r2SCAN predicts that YRh2Ir [R-3m] has a volume of 17.3 Å³ per atom.

r2SCAN predicts that TiRhPdIn [F-43m] has a volume of 16.0 Å³ per atom.

r2SCAN+rVV10 predicts that HgBF4 [C2/m] has a volume of 13.7 Å³ per atom.

r2SCAN gives Pb2YSbO6 [C2/c] a volume of 14.5 Å³ per atom. Experimentally, Pb2YSbO6 (C2/c) has a volume of 14.33 Å³/atom (300 K, diffraction).

r2SCAN predicts that Au4Bi [Imma] has a volume of 20.1 Å³ per atom.

r2SCAN predicts that YBS3 [P21/c] has a volume of 19.4 Å³ per atom.

r2SCAN gives YMg3Zn8 [R3m] a volume of 16.9 Å³ per atom.

r2SCAN predicts that NbFe2B4 [Immm] has a volume of 8.7 Å³ per atom.

r2SCAN gives BaAgB9O15 [R3c] a volume of 12.2 Å³ per atom.

r2SCAN predicts that ordered Cs0.5K0.5H2 [P1] has a volume of 21.9 Å³ per atom.

r2SCAN gives SrMg11Pt [C2/m] a volume of 23.1 Å³ per atom.

r2SCAN predicts that Sc3Ru2Al [P4/mmm] has a volume of 17.4 Å³ per atom.

r2SCAN gives Ni2Cu3 [R-3m] a volume of 11.0 Å³ per atom.

r2SCAN+rVV10 gives KMnPuS3 [Cmcm] a volume of 25.4 Å³ per atom.

r2SCAN predicts that Rb4SrF6 [R-3c] has a volume of 21.4 Å³ per atom.

r2SCAN gives VMo4Al [C2/m] a volume of 15.1 Å³ per atom.

r2SCAN+U+rVV10 predicts that C4H6NiO6 [P21/c] has a volume of 8.6 Å³ per atom. As measured, it has a volume of 9.56 Å³/atom (298 K, diffraction).

r2SCAN+rVV10 gives K2AuAsI6 [R3] a volume of 38.5 Å³ per atom.

r2SCAN gives Mg2Rh3Sn2 [R-3m] a volume of 17.6 Å³ per atom.

r2SCAN predicts that Sr2Cu2Si [C2/c] has a volume of 22.8 Å³ per atom.

r2SCAN predicts that La3YAl8 [R3m] has a volume of 21.9 Å³ per atom.

r2SCAN predicts that NiIrSi2 [Pmc21] has a volume of 13.1 Å³ per atom.

r2SCAN gives ScHf [P-6m2] a volume of 23.2 Å³ per atom.

r2SCAN+rVV10 predicts that BaGa2Te2Se2 [Cccm] has a volume of 32.1 Å³ per atom.